Computed values

strontium calcium selenide SrCa$_3$Se$_8$ in P2, #3
functional: AM05
atomic volume: 26.1 A^3/atom

calcium palladium antimonide Ca$_2$Pd$_3$Sb in R-3m, #166
functional: r2SCAN+D3(BJ)
atomic volume: 19.8 A^3/atom

intermetallic AlRuGa in Pmmm, #47
functional: r²SCAN
atomic volume: 16.6 A^3/atom

CrSn2 in I4/mmm
functional: SCAN
atomic volume: 18.3 A^3/atom
measured: CrSn2 (Fddd): volume 19.68 Å³/atom (diffraction)

KLiCdO2 in P3m1
functional: r²SCAN
atomic volume: 14.6 A^3/atom

MgO2 in Pa-3, -1% biaxial strain in the (001) plane
functional: PBEsol
atomic volume: 9.3 A^3/atom

Ru$_2$CO in I4$_1$/amd, #141
functional: SG4
atomic volume: 10.5 A^3/atom

intermetallic BaIn$_2$ in Imma, #74
functional: HSE06
atomic volume: 32.6 A^3/atom

LaVO4 in I41/a
functional: MS1
atomic volume: 13.6 A^3/atom
measured: LaVO4 (P21/c): volume 13.90 Å³/atom (293 K, diffraction)

K$_2$GeH$_6$ in P-3m1, #164
functional: PBEsol
atomic volume: 12.3 A^3/atom

Al$_5$BiAs$_2$Se$_3$ in Pmm2, #25
functional: MS1
atomic volume: 26.1 A^3/atom

CsAsS2 in R-3m
functional: HSE06
atomic volume: 25.6 A^3/atom